When a (11-20)-oriented wurtzite indium antimonide surface (9.4 Å thin film) is calculated with DFT (PBEsol), the theoretical minimum direct band gap is 1.145 eV. When bulk InSb (sphalerite, F-43m) is measured, the band gap is 0.18 eV (at Γ). When a two-dimensional (2D) nanosheet of hexagonal Ga2SeTe (space group P6_3mc) (number of layers: 1) is calculated with rev-vdW-DF2, the theoretical minimum direct band gap is 1.159 eV. In experiments on GaTe0.5Se0.5 (alloy, monoclinic, C2/m), the band gap is 1.8 eV (nanostructure, photoluminescence).